formula & symmetry & case & measured & method & remark & result \\
\hline
CoNiSi2 & P21 & (001) surface, 4.4 Å film & - & PBEsol & - & surface energy 1.58 J/m2 \\
B2 cobalt aluminide & - & - & formation enthalpy = -26.4 kcal/mol (298 K) & SevenNet-l3i5 (machine-learned potential) & - & formation energy -0.65 eV/atom \\
1T-titanium diselenide & P-3m1, No. 164 & two-dimensional crystal, thickness of 5 layers & - & rev-vdW-DF2 & - & work function 5.54 eV \\
gallium(II) telluride (GaTe) & R3m, No. 160 & two-dimensional crystal, 1 ML & - & PBE+D3(BJ) & - & cleavage energy 0.31 J/m2 \\
PtCuNi & F-43m, No. 216 & - & - & rSCAN & - & largest spin moment on one atom 0.779 μB \\
PtPdSi2 & Pmn2_1, No. 31 & - & - & revPBE & - & density of states within about 0.2 eV of the Fermi level 0.254 states/eV per atom \\
lithium arsenide (Li3As) & P6/mmm, No. 191 & (11-20) facet, 6.8 Å thick film & - & HSE06@PBE & - & computed smallest direct gap 1.571 eV \\
L12 TiNi3 (111) & - & 6.2 Å thick film & - & PBEsol & - & density of states within about 0.2 eV of the Fermi level 0.948 states/eV per atom \\
CuPt-ordered In0.5Al0.5P & - & - & In0.5Al0.5P (zincblende random alloy, F-43m): smallest direct gap = 2.6 eV (film, low-temperature optical absorption) & HSE06@PBE & - & computed smallest direct gap 2.402 eV \\
In3SbP2 & I-4m2, No. 119 & - & - & PET-OMat-S (machine-learned potential) & - & formation energy -0.15 eV/atom \\
B20 cobalt monosilicide (001) & - & 8.9 Å thick film & CoSi (P213): work function = 4.87 eV (polycrystal) & r²SCAN & - & work function 4.54 eV \\
fluorite-type cobalt disilicide (111) & - & 15.5 Å thick film & - & optB86b-vdW & - & computed band gap 0.00 eV \\
IrCu2 & P-3m1 & neutral H interstitial, under -1.5% of biaxial strain in the (0001) plane ({111} on the underlying cubic axes), 27-atom cell & - & PBE & - & largest shift of a host atom 0.036 Å \\
ordered InTe0.5Se0.5 & Cm, No. 8 & two-dimensional crystal, 1 ML & - & LDA & - & mean electron effective mass 0.16 m_e \\
Pb4S2SeTe (100) & C2/m, No. 12 & 7.0 Å thick film & - & PBE & - & electron affinity 4.71 eV \\
HfSSe & P-3m1, No. 164 & two-dimensional crystal, 1 ML & - & PBE+D3(BJ) & - & cleavage energy 0.41 J/m2 \\
Hg3SeTe2 & P3m1 & I substituting for Se, 1 in 4 & - & PET-OMat-S (machine-learned potential) & - & substitution energy -0.30 eV \\
orthorhombic dicobalt silicide (100) & - & 4.8 Å thick film & - & PBEsol & - & mean distance to the nearest neighbour 2.271 Å; distance between the film's outermost nuclei 3.926 Å; shortest distance between two atoms 2.252 Å \\
Cu3Au-type NiPt3 & - & - & - & LAK & not the ground state & net magnetic moment 0.56 μB/atom \\
BaAgNiP2 & I-4m2 & - & - & MACE-MPA-0 (machine-learned potential) & doubtful: it relaxed to a cell whose proportions differ from the given one's by over 8%; without LO-TO splitting & highest zone-center phonon frequency 294 cm-1 \\
GeSiCSn & P3m1 & - & - & PBEsol & - & formation energy 0.38 eV/atom \\
MoCo3 (111) & Pm-3m, No. 221 & 8.2 Å thick film & - & PBEsol & - & surface energy 2.89 J/m2 \\
SnSi2Ge3 & Imm2, No. 44 & - & - & PBE & doubtful: it includes the strain energy of another functional's geometry & formation energy 0.06 eV/atom \\
Ag8SO3 & F-43m, No. 216 & - & - & PBE & doubtful: the cell and its end members may not have kept one structure & energy of mixing from Ag2O and Ag2S in the Pn-3m structure 23.61 meV/atom \\
Cr6CdGe & Pm-3, No. 200 & - & - & PBE & - & density of states within about 0.4 eV of the Fermi level 0.758 states/eV per atom \\
AuSbTe2 & R3m & (11-20) surface, 4.1 Å film & - & PBE & - & mean distance to the nearest neighbour 2.702 Å; distance between the film's outermost nuclei 2.456 Å; shortest distance between two atoms 2.660 Å \\
TaNb2Ru9 & P-3m1 & (0001) surface, 20.0 Å film & - & LDA & doubtful: it includes the strain energy of another functional's geometry & surface energy 2.72 J/m2 \\
InGaAl10As12 & Amm2 & - & - & r²SCAN & - & volume 23.3 Å³/atom \\
ZrSn3S8 & P2/m, No. 10 & two-dimensional crystal, 1 ML & - & LDA & - & ionization energy 6.78 eV \\
YIn2N3 & Immm & (001) surface, 10.0 Å film & - & PBE & - & surface energy 1.88 J/m2 \\
NbMoN2 & P-6m2 & (11-20) surface, 7.2 Å film & - & PBEsol & - & density of states within about 0.2 eV of the Fermi level 0.498 states/eV per atom \\
delta-dinickel silicide & - & - & volume = 10.87 Å³/atom (diffraction) & PBEsol & - & volume 10.6 Å³/atom \\